crystal & symmetry & case & method & remark & result & measured \\
\hline
ZrTiSi₂ & Pmc2₁, orthorhombic & -2.4% biaxial strain in the (001) plane & PBEsol & - & longest Si–X distance (X = first-shell neighbor) 2.856 Å; ε⊥ (normal to the (001) plane) 2.230 % & - \\
SnSi3 & P3m1 & - & PBEsol & - & V/N 23.1 Å³/atom & - \\
MnAl & Pm3̄m, cubic & - & LAK & doubtful & V/N 14.6 Å³/atom & - \\
Ti₃PtS₈ & R3̄m, rhombohedral & - & PBE & - & elastic modulus C33 73.01 GPa; elastic modulus C44 17.79 GPa; Hill-averaged Poisson ratio 0.253; polycrystalline longitudinal elastic wave velocity vl 4.316 km/s; speed of sound (shear waves, polycrystal) 2.481 km/s; θD from elastic constants 302.9 K & - \\
B₄As₃Sb & Cm, monoclinic & -3% biaxial strain in the (001) plane & GFN1-xTB (tight binding) & - & E_strain 27.24 meV/atom; half-trace of the in-plane stress tensor (compression negative) -11.03 GPa & - \\
Cd₂NbVO₇ & Ima2, orthorhombic & - & PBE+U & - & V/N 12.7 Å³/atom & - \\
Cd₂B₂O₅ & P1̄, triclinic & +1% biaxial strain in the (010) plane & PBE & - & V/N 12.4 Å³/atom & unstrained Cd2B2O5 (P-1): volume 11.68 Å³/atom (293 K, diffraction) \\
K₂NiAs₂O₇ & P2₁2₁2, orthorhombic & - & r2SCAN & - & max. atomic spin moment ms 1.690 Bohr magnetons & - \\
AgAlSe₂ & Pm, monoclinic & - & PBEsol & - & heat of formation -0.22 eV per atom & - \\
LiAg₃Cl₄ & P4̄3m, cubic & -1% biaxial strain in the (001) plane & GFN1-xTB (tight binding) & - & V/N 24.5 Å³/atom & - \\
NbMo & Cmmm, orthorhombic & - & r2SCAN & - & minimum optical phonon frequency ω_min at the Γ point (imaginary modes negative) 198.1 1/cm & - \\
K₄CdP₂ & R3̄m, rhombohedral & - & PBEsol & doubtful & low-frequency dielectric constant 8.5 & - \\
ZrPtS₂Se₂ & P3m1, trigonal & - & HSE06@PBE & - & calculated bandgap 0.87 eV & - \\
beta-Zn₂V₂O₇ & - & -3.6% uniaxial strain along [100], other dimensions held & GW (G0W0 from PBE) & - & calculated bandgap 3.53 eV & - \\
Pb₄Mg₄S₇Se & Cm, monoclinic & +0.5% biaxial strain in the (100) plane & PBEsol & - & electron effective mass m* 0.58 m₀ & - \\
NiAs-type TiAs & - & -0.8% biaxial strain in the (0001) plane & PET-MAD-S 1.6 (machine-learned potential) & - & V/N 17.5 Å³/atom & - \\